| Compound | Symmetry | System | Method | Volume [Å³ per atom] | expt. |
|---|---|---|---|---|---|
| rhombohedral Na2Hf3Cl8 | R-3m, #166 | - | SevenNet-0 (machine-learned potential) | 23.2 | - |
| orthorhombic ZrTi3N4 | Cmmm, #65 | under biaxial strain of +0.8% in the (001) plane | GFN1-xTB (tight binding) | 9.4 | - |
| defect chalcopyrite CdGa2Te4 | I-4, #82 | - | PBE | 33.7 | volume 31.32 Å³/atom (diffraction) |
| orthorhombic Sn2CO6 | C222, #21 | - | PBE | 16.9 | - |
| tetragonal MgZnTe2 | P-4m2, #115 | - | PBEsol | 30.5 | - |
| tetragonal Ba3ZrNb2O9 | P4/mmm, #123 | - | MACE-MPA-0 (machine-learned potential) | 14.7 | - |
| monoclinic InAu7O4 | C2/m, #12 | under biaxial strain of +1% in the (100) plane | PBE | 19.6 | - |
| bilayer Ruddlesden-Popper Sr3Mo2O7 | - | - | PBE | 13.7 | - |
| cubic Li4MnF7 | F-43m, #216 | - | PBE | 12.3 | - |
| rhombohedral Al4C3 | - | - | PET-OMAD-S (machine-learned potential) | 11.5 | volume 11.42 Å³/atom (diffraction) |
| hexagonal SiGe | P-6m2, #187 | under biaxial strain of -1% in the (10-10) plane | PBE | 21.7 | - |
| orthorhombic PVO4 | Cmcm, #63 | ferromagnetic (001) planes stacked antiferromagnetically | PBE | 11.1 | PVO4 (Cmcm): volume 10.65 Å³/atom (diffraction) |
| monoclinic In3GaP4 | Cm, #8 | under biaxial strain of +1.5% in the (001) plane | PET-OMat-S (machine-learned potential) | 25.5 | - |
| WC-type TaC | - | - | PBEsol | 11.3 | TaC (Fm-3m): volume 11.04 Å³/atom (diffraction) |
| cubic TiC | - | under biaxial strain of -0.75% in the (001) plane | MEAM (force field) | 10.7 | unstrained TiC (Fm-3m): volume 10.13 Å³/atom (diffraction) |
| Heusler Ni2ZnGe | - | at 3 GPa | PBEsol | 11.5 | - |